Computed values

compound  symmetry  observed  theory  atomic volume [Å3/atom]
SiSe2  C222  SiSe2 (Ibam): volume 28.25 Å³/atom (diffraction)  r²SCAN+D3(BJ)  25